Benchmark for clinopyroxene NaTiSi2O6

### Bulk modulus
| source | value | notes |
|---|---|---|
| r2SCAN meta-GGA | 113 GPa | calculated |
| expt. | 115.9 GPa | single crystal, high-pressure single-crystal X-ray diffraction |

### Volume
| source | value | notes |
|---|---|---|
| DFT (PBE) | 11.17 Å³/atom | calculated |
| r2SCAN meta-GGA | 10.96 Å³/atom | calculated |
| r2SCAN+U | 11.04 Å³/atom | calculated |
| MACE-MPA-0 (machine-learned potential) | 11.36 Å³/atom | calculated |
| expt. | 10.93 Å³/atom | 200 K, diffraction |